Calculated properties

BaSi₂P₂ in P4₂mc by hybrid DFT (HSE06) => electronic part of the relative permittivity (εel) 9.14, refractive index n 3.02, linear birefringence 0.127, R (below Eg) 0.253, electronic polarisability 20.5 Å³ per formula unit
NiMnO2(OH) in Cmc21 by r2SCAN+U and HSE06 => electronic part of the relative permittivity (εel) 4.39, ionic dielectric constant ε_ion 4.60, refractive index n 2.09, linear birefringence 0.271, R (below Eg) 0.125, electronic polarisability 7.01 Å³ per formula unit
Be2TeSe in P-4m2 by hybrid DFT (HSE06) => electronic part of the relative permittivity (εel) 6.23, refractive index n 2.50, linear birefringence 0.002, R (below Eg) 0.183, electronic polarisability 12.1 Å³ per formula unit
austinite (CaZn(AsO₄)(OH)) by DFT (r2SCAN) => electronic part of the relative permittivity (εel) 3.25, ionic dielectric constant ε_ion 7.41, refractive index n 1.80, linear birefringence 0.030, R (below Eg) 0.082, electronic polarisability 10.2 Å³ per formula unit [experimental value: refractive index = 1.759 (austinite, at 589 nm, least principal value)]
γ-Ge₃N₄ by DFT (r2SCAN) => electronic part of the relative permittivity (εel) 6.31, ionic dielectric constant ε_ion 8.47, refractive index n 2.51, linear birefringence 0.000, R (below Eg) 0.185, electronic polarisability 10.6 Å³ per formula unit [experimental value: refractive index = 2.4 (Brillouin scattering combined with laser ultrasonics)]
ScSnO₂F in P4mm by DFT (r2SCAN) => electronic part of the relative permittivity (εel) 4.44, ionic dielectric constant ε_ion 22.6, refractive index n 2.11, linear birefringence 0.150, R (below Eg) 0.127, electronic polarisability 9.37 Å³ per formula unit
Sr3Ge2B6O16 in P-1 by DFT (r2SCAN) => electronic part of the relative permittivity (εel) 2.92, ionic dielectric constant ε_ion 5.48, refractive index n 1.71, linear birefringence 0.051, R (below Eg) 0.068, electronic polarisability 27.5 Å³ per formula unit
CuPdF₄ in P2₁/c by r2SCAN and HSE06 => electronic part of the relative permittivity (εel) 2.81, ionic dielectric constant ε_ion 1.67, refractive index n 1.68, linear birefringence 0.196, R (below Eg) 0.064, electronic polarisability 7.04 Å³ per formula unit
BiGa₂BO₆ in C2/c by DFT (r2SCAN) (remark: has imaginary modes) => electronic part of the relative permittivity (εel) 4.10, refractive index n 2.03, linear birefringence 0.091, R (below Eg) 0.115, electronic polarisability 14.7 Å³ per formula unit, highest infrared-active longitudinal optical mode frequency 1102 cm⁻¹
Bi₄O₇ in P-1 by hybrid DFT (HSE06) => electronic part of the relative permittivity (εel) 5.63, refractive index n 2.37, linear birefringence 0.128, R (below Eg) 0.166, electronic polarisability 24.9 Å³ per formula unit
SrNi2Sn2O7 in I4/mmm by r2SCAN+U and HSE06 => electronic part of the relative permittivity (εel) 4.05, ionic dielectric constant ε_ion 21.4, refractive index n 2.01, linear birefringence 0.013, R (below Eg) 0.113, electronic polarisability 17.2 Å³ per formula unit
CaMoO₄ in C2/m by hybrid DFT (HSE06) => electronic part of the relative permittivity (εel) 2.85, refractive index n 1.69, linear birefringence 0.021, R (below Eg) 0.065, electronic polarisability 9.13 Å³ per formula unit [experimental value: CaMoO4 (powellite, I41/a): refractive index = 1.97 (at 589 nm, single listed index), size of the birefringence = 0.011 (at 589 nm)]
Ag₃SbS₄ in Pmn2₁ by DFT (r2SCAN) => electronic part of the relative permittivity (εel) 7.95, ionic dielectric constant ε_ion 2.54, refractive index n 2.82, linear birefringence 0.047, R (below Eg) 0.227, electronic polarisability 32.3 Å³ per formula unit
Ba7Mn(BO3)6 in R-3 by r2SCAN+U and HSE06 => electronic part of the relative permittivity (εel) 3.31, ionic dielectric constant ε_ion 8.84, refractive index n 1.82, linear birefringence 0.032, R (below Eg) 0.085, electronic polarisability 48.4 Å³ per formula unit
Sr₅N₂S₂ in C2/m by r2SCAN and r2SCAN+rVV10 => electronic part of the relative permittivity (εel) 5.15, ionic dielectric constant ε_ion 9.99, refractive index n 2.27, linear birefringence 0.062, R (below Eg) 0.151, electronic polarisability 31.0 Å³ per formula unit
CsAgCl₂ in Cmcm by r2SCAN and r2SCAN+rVV10 => electronic part of the relative permittivity (εel) 3.18, ionic dielectric constant ε_ion 4.23, refractive index n 1.78, linear birefringence 0.028, R (below Eg) 0.079, electronic polarisability 11.6 Å³ per formula unit
Ba3Yb2O5Te in P4/mmm by hybrid DFT (HSE06) => electronic part of the relative permittivity (εel) 4.50, refractive index n 2.12, linear birefringence 0.005, R (below Eg) 0.129, electronic polarisability 29.0 Å³ per formula unit
CaFeO₂Cl in C2/m by hybrid DFT (HSE06) => electronic part of the relative permittivity (εel) 3.60, refractive index n 1.90, linear birefringence 0.175, R (below Eg) 0.096, electronic polarisability 9.01 Å³ per formula unit
CaMg₅Sb₄ in P-3m1 by hybrid DFT (HSE06) => electronic part of the relative permittivity (εel) 10.1, refractive index n 3.18, linear birefringence 0.101, R (below Eg) 0.272, electronic polarisability 48.5 Å³ per formula unit
α-HIO₃ by r2SCAN and r2SCAN+rVV10 => electronic part of the relative permittivity (εel) 4.08, ionic dielectric constant ε_ion 5.39, refractive index n 2.02, linear birefringence 0.172, R (below Eg) 0.114, electronic polarisability 7.23 Å³ per formula unit [experimental value: refractive index = 1.98 (α, at 633 nm), size of the birefringence = 0.1371 (α, single crystal, at 1064 nm)]
Pb4Fe3O8Cl in P4/mmm by hybrid DFT (HSE06) => electronic part of the relative permittivity (εel) 6.01, refractive index n 2.45, linear birefringence 0.051, R (below Eg) 0.177, electronic polarisability 35.3 Å³ per formula unit
BiRhS in P2₁3 by DFT (r2SCAN) => electronic part of the relative permittivity (εel) 24.5, ionic dielectric constant ε_ion 7.58, refractive index n 4.95, linear birefringence 0.000, R (below Eg) 0.441, electronic polarisability 12.5 Å³ per formula unit
CaSbAsO₆ in P-31c by DFT (r2SCAN) => electronic part of the relative permittivity (εel) 3.37, ionic dielectric constant ε_ion 6.13, refractive index n 1.84, linear birefringence 0.183, R (below Eg) 0.087, electronic polarisability 11.8 Å³ per formula unit
PtS2 in P63mc by hybrid DFT (HSE06) => electronic part of the relative permittivity (εel) 11.2, refractive index n 3.35, linear birefringence 1.193, R (below Eg) 0.292, electronic polarisability 10.7 Å³ per formula unit
beta-FePO₄ by r2SCAN+U and HSE06 (remark: has imaginary modes) => electronic part of the relative permittivity (εel) 2.78, refractive index n 1.67, linear birefringence 0.025, R (below Eg) 0.063, electronic polarisability 8.57 Å³ per formula unit, highest infrared-active longitudinal optical mode frequency 1211 cm⁻¹ [experimental value: FePO4 (heterosite, Pnma): refractive index = 1.91 (at 589 nm, greatest principal value, natural mineral, may contain Mn)]
InGaBr4 in P2/c by r2SCAN and r2SCAN+rVV10 => electronic part of the relative permittivity (εel) 3.80, refractive index n 1.95, linear birefringence 0.025, R (below Eg) 0.103, electronic polarisability 22.9 Å³ per formula unit, highest infrared-active longitudinal optical mode frequency 290 cm⁻¹
ScCrV₂O₆ in P1 by r2SCAN+U and HSE06 => electronic part of the relative permittivity (εel) 5.04, ionic dielectric constant ε_ion 9.77, refractive index n 2.25, linear birefringence 0.068, R (below Eg) 0.147, electronic polarisability 14.3 Å³ per formula unit
FeAu₃O₆ in C2/m by r2SCAN+U and HSE06 => electronic part of the relative permittivity (εel) 6.56, ionic dielectric constant ε_ion 4.86, refractive index n 2.56, linear birefringence 0.637, R (below Eg) 0.192, electronic polarisability 20.1 Å³ per formula unit
tavorite LiFe(PO₄)(OH) by hybrid DFT (HSE06) => electronic part of the relative permittivity (εel) 3.27, refractive index n 1.81, linear birefringence 0.067, R (below Eg) 0.083, electronic polarisability 9.01 Å³ per formula unit [experimental value: refractive index = 1.807 (tavorite, at 589 nm, mean index, natural mineral, minor Mn)]
Ba₃GaN₃ in P6₃/m by DFT (r2SCAN) => electronic part of the relative permittivity (εel) 6.81, ionic dielectric constant ε_ion 12.2, refractive index n 2.61, linear birefringence 0.549, R (below Eg) 0.199, electronic polarisability 25.2 Å³ per formula unit
LaMoO4 in P4/nbm by hybrid DFT (HSE06) => electronic part of the relative permittivity (εel) 4.49, refractive index n 2.12, linear birefringence 0.052, R (below Eg) 0.129, electronic polarisability 10.8 Å³ per formula unit
Sr2CoO2Cl2 in I4/mmm by r2SCAN+U and HSE06 => electronic part of the relative permittivity (εel) 3.51, ionic dielectric constant ε_ion 7.10, refractive index n 1.87, linear birefringence 0.038, R (below Eg) 0.093, electronic polarisability 13.6 Å³ per formula unit